Calculated properties

| crystal | space group | system | method | remark | result | experiment |
|---|---|---|---|---|---|---|
| NiPtCoFe | Pmmm, orthorhombic | +1.5% uniaxial deformation along [010], cell otherwise fixed | DFT-PBEsol | - | net magnetization 1.40 Bohr magnetons per atom | unstrained Fe0.25Co0.25Ni0.25Pt0.25 (alloy, Fm-3m): saturation moment per atom 1.464 μB (magnetization isotherm at 50 K) |
| MoZr3Se6 | R-3, rhombohedral | - | DFT-PBEsol | - | V/N 21.3 Å³/atom | - |
| Cu4STe3 | P4mm, tetragonal | - | DFT (LDA) | - | electronic density of states near the Fermi level (within about 0.2 eV) 0.575 states/eV per atom | - |
| AlYCl6 | C2, monoclinic | biaxially strained by +1% in the (001) plane | rev-vdW-DF2 | doubtful | hole effective mass m_h* harmonically averaged over directions 1.666 mₑ | - |
| LaIrSbO6 | P-31c | - | MACE-MPA-0 (machine-learned potential) | - | bulk modulus K 130 GPa | - |
| Sc4AgLi3Se8 | P-3m1, trigonal | - | DFT-HSE06 | - | calculated minimum direct energy gap 1.548 eV | - |
| Cd2Zn2S2SeTe | Fmm2, orthorhombic | - | LAK | doubtful: it includes the strain energy of another functional's geometry | energy per atom referenced to the C2 atomic arrangement 9.424 meV per atom | - |
| BaSrMn4O8 | P-31m | - | DFT-HSE06 | - | largest on-site spin moment 3.859 μ_B | - |
| TiCrP8 | C2 | - | vdW-DF2 | - | electronic density of states near the Fermi level (within about 0.2 eV) 0.389 states/eV per atom; spin polarisation in the vicinity of the Fermi level -48.97 %; largest on-site spin moment 0.992 μ_B | - |
| CuPt-ordered InGaP2 | R3m | R3m order with 50% unlike pairs | DFT-r2SCAN | - | V/N 22.9 Å³/atom | - |
| Si7C5Ge2 | R3m, rhombohedral | P = 1 GPa | DFT-HSE06 | - | calculated band gap 0.00 eV | - |
| Pb5Mg3S8 | R3m, rhombohedral | - | DFT-PBEsol | - | hole effective mass m_h* harmonically averaged over directions 1.159 mₑ | - |
| Al2Ga2NP3 | P3m1, trigonal | +3% uniaxial deformation along [0001] | DFT-HSE06 | - | calculated band gap 0.63 eV | - |
| C10H12N2 | Cc | at 1 GPa | PET-OMat-S+D3(BJ) (machine-learned potential) | doubtful: it relaxed to a cell whose proportions differ from the given one's by over 8% | lowest zone-centre optic mode frequency (negative when imaginary) 55.26 cm^-1 | - |
| Zn2MgSe3 | I-4m2, tetragonal | - | DFT-PBEsol | - | elastic-constant Debye temperature T_D 258.5 K | - |
| CeAuOS | Cmme | - | DFT-PBEsol | doubtful | electronic density of states near the Fermi level (within about 0.2 eV) 1.734 states/eV per atom | - |